Benchmark for C4H4Mn3O10P2 (P-1)

### Volume
| source | value | notes |
|---|---|---|
| r²SCAN+U+rVV10 | 10.65 Å³/atom | calculated |
| measured | 10.93 Å³/atom | 293 K, diffraction |